rhombohedral AuAlTe2 in R-3m was studied in r2SCAN, where its density equals 6.702 g/cm³, its mean distance to the nearest neighbour equals 2.629 Å, its lattice constant a equals 4.117 Å, its lattice constant c equals 24.26 Å and its mean distance from the Te site to its 4 nearest neighbours equals 2.739 Å.
rhombohedral ordered HgS0.4Te0.6 in R3m was studied in Stillinger-Weber (force field), where its volume equals 30 Å³ per atom.
Within MACE-MPA-0 (machine-learned potential), NiAs-type MgTe in P63/mmc is found to have a volume of 27 Å³ per atom. In experiments on MgTe (P63mc), the volume is 32.42 Å³/atom (diffraction).
Within HSE06, MgPt2Si2 in C2/m is found to have a bulk modulus of 148 GPa.
hexagonal K2Be2PAs in P-6m2 was studied in N12 (remark: without LO-TO splitting), where its top optical phonon equals 605 cm⁻¹.
Within HSE06+D3(BJ), Hg3Sb2AsP3 in P31m (remark: doubtful: it relaxed to a cell whose proportions differ from the given one's by over 8%) is found to have a computed band gap of 0.0 eV.
Within DD-RSH-CAM, macedonite (PbTiO3) (+0.75% strain applied along the [110] axis) is found to have a computed band gap of 3.6 eV.
hexagonal BN (+4.5% [0001]/[1-100] shear strain) was studied in LDA (remark: doubtful: the differences between the cells may be largely numerical noise or rounding; without LO-TO splitting), where its top optical phonon equals 1388 cm⁻¹. In the lab, unstrained BN (hexagonal, AA' stacking, P63/mmc) shows a highest zone-centre phonon of 1366 cm⁻¹ (Raman spectroscopy).
rhombohedral CoNi3 in R-3m was studied in PBEsol, where its net moment equals 0.9 μB per atom. Experiment gives Co0.25Ni0.75 (alloy, fcc, Fm-3m) a saturation moment per atom of 0.876 μB (298 K).
Within HISS, tetragonal VCo3Al2 in P4/mmm is found to have a net moment of 0.6 μB per atom.
Within HSE06, Cs3RbN6Cl2 in P4 is found to have a computed smallest direct gap of 5.276 eV.
Cs2MgPbTe4 in I-42m was studied in HSE06, where its lattice constant a equals 9.310 Å, its lattice constant c equals 7.578 Å, its density equals 5.096 g/cm³ and its mean distance to the nearest neighbour equals 3.087 Å.